Computed values

Sn (Imma); r2SCAN; atomic volume 27.6 Å^3/atom; vs experimental value: Sn (I41/amd): volume = 27.06 Å³/atom (298 K, diffraction)
Ti (Fm-3m); PBE; atomic volume 17.4 Å^3/atom; vs experimental value: Ti (P63/mmc): volume = 17.64 Å³/atom (diffraction)
AgLaNCl (R3m); LDA; atomic volume 19.2 Å^3/atom
Mn₅PtNi₄ (P4/mmm); r2SCAN; atomic volume 12.9 Å^3/atom
AuAg₂In₃ (Amm2); LDA; atomic volume 19.3 Å^3/atom
ordered PtNiSi₀.₅Ge₁.₅ (Pm), -2% biaxial strain in the (001) plane; MACE-MPA-0 (machine-learned potential); atomic volume 14.7 Å^3/atom
tetragonal PbTiO₃, +1% biaxial strain in the (110) plane; PBE (remark: doubtful: it relaxed to a cell whose proportions differ from the given one's by over 8%); atomic volume 14.3 Å^3/atom; vs experimental value: unstrained PbTiO3 (P4mm): volume = 12.66 Å³/atom (90 K, diffraction)
Mo₄Re₂Fe₇ (R3̄m); PBE; atomic volume 12.7 Å^3/atom
PbSiSb₂ (R3m); PBE+D3(BJ); atomic volume 34.6 Å^3/atom
ordered Mg₀.₅Zn₀.₅O (Pm), +2% biaxial strain in the (010) plane; rigid-ion Morse (force field); atomic volume 12.0 Å^3/atom
V2AlC MAX phase (P63/mmc), +2.4% uniaxial strain along [11-20]; LDA; atomic volume 11.5 Å^3/atom
2H-SiC (P6₃mc), -0.5% uniaxial strain along [0001]; Tersoff (force field); atomic volume 10.0 Å^3/atom; vs experimental value: unstrained SiC (P63mc): volume = 10.34 Å³/atom (diffraction)
wakefieldite (YVO₄); PET-OMAD-S (machine-learned potential); atomic volume 13.1 Å^3/atom; vs experimental value: volume = 13.28 Å³/atom (diffraction)
ordered Cd₀.₂₅Zn₀.₇₅S₀.₈₇₅Se₀.₁₂₅ (Cm), +0.75% biaxial strain in the (010) plane; PET-MAD-S 1.6 (machine-learned potential); atomic volume 21.5 Å^3/atom
MnP-type NiSi (Pnma), -3% biaxial strain in the (001) plane; PET-OMat-S (machine-learned potential); atomic volume 11.8 Å^3/atom; vs experimental value: unstrained NiSi (Pnma): volume = 12.09 Å³/atom (diffraction)
rhombohedral perovskite BiAlO₃; PBEsol; atomic volume 11.0 Å^3/atom